Simulation summary

MoSeTe (space group R3m), sheared by +3% between the [1-100] and [0001] axes; PBE0@PBE; calculated band gap 1.57 eV
Te2As2S (space group C2/m), +1.2% biaxial strain parallel to (100); PBE+D3(BJ); calculated band gap 0.17 eV
Na2O (space group Fm-3m), +0.8% biaxial strain parallel to (110); HSE06@PBE; calculated band gap 3.45 eV
HgTe (space group F-43m), lattice parameters set to CdTe values; DFT (PBE); calculated band gap 0.00 eV [experimental value: unstrained HgTe (zincblende, F-43m): band gap 0.0 eV (298 K, zero-gap, direct)]
GeBi2Te4, atomically thin sheet, both in-plane lattice constants changed by +2%; HSE06 hybrid DFT (remark: doubtful: the step to a band edge, which was taken from another method's bands, may not hold here); calculated band gap 0.44 eV
Si2C3 (space group I-4m2); r2SCAN+D3(BJ); calculated band gap 1.50 eV
Ca2Cl3Br (space group P3m1); GW (G0W0@PBE) (remark: doubtful: the k-points may have missed a band edge, or a crossing of bands); calculated band gap 7.76 eV
rutile (TiO2); HSE06 hybrid DFT; calculated band gap 3.38 eV [experimental value: band gap 3.03 eV (rutile)]
ZrTiSi2 (space group P21/m), +1% biaxial strain in the (010) plane, other dimensions held; DFT (PBE); calculated band gap 0.00 eV
ScTaO4 (space group P-4m2), at p = 4.5 GPa; HSE06 hybrid DFT; calculated band gap 4.08 eV
rock-salt TiN (space group Fm-3m), -3% biaxial strain in the (001) plane; DFT (PBE); calculated band gap 0.00 eV [experimental value: unstrained TiN (rock-salt (B1), Fm-3m): band gap 0 eV (a metal, no gap)]
RbAgO (space group I4/mmm), started as I-4m2; HSE06@PBE; calculated band gap 2.98 eV
2H-WSe2, -3% biaxial strain parallel to (0001); HSE06 hybrid DFT (remark: doubtful: the step to a band edge, which was taken from another method's bands, may not hold here); calculated band gap 1.39 eV [experimental value: unstrained WSe2 (P63/mmc): band gap 1.35 eV (295 K, optical absorption and photoresponse)]
Fe2Pd (space group P-6m2); PW91; calculated band gap 0.00 eV
Al4P3As (space group R3m), +6.75% shear strain between [1-100] and [0001]; GW (G0W0@PBEsol); calculated band gap 1.80 eV
NbCl2Br2 (space group Cm), at p = 1.5 GPa; r2SCAN meta-GGA; calculated band gap 1.06 eV
InAlO3 (space group R3c), -0.5% biaxial strain parallel to (11-20); DFT (PBEsol); calculated band gap 2.41 eV
GeZrN2 (space group P4/mmm); revTPSS; calculated band gap 0.00 eV
PbZrO3 (space group Amm2), at p = 3 GPa; HSE06 hybrid DFT; calculated band gap 3.66 eV
cubic PbTiO3 (space group Pm-3m); GW (G0W0@PBE); calculated band gap 3.03 eV
SnGe2SiO8 (space group Imm2); DFT (PBE); calculated band gap 1.81 eV
Ta3TiB4 (space group Pm-3m); PBE+rVV10L; calculated band gap 0.00 eV
Ga4P2AsSb (space group Pmm2), +2% biaxial strain in the (100) plane, other dimensions held; r2SCAN0; calculated band gap 1.58 eV
SnSi7 (space group I-42m), lattice parameters set to GeSi7 values; HSE06@PBE; calculated band gap 0.86 eV